Simulation summary

NaO (sodium oxide) (P42/mnm) | MACE-MPA-0 (machine-learned potential) | volume: 15.2 Å³/atom [measured: NaO (P-62m): volume 12.48 Å³/atom (diffraction)]
Nb4W2Mo3 intermetallic (P-3m1) | PBEsol | volume: 16.3 Å³/atom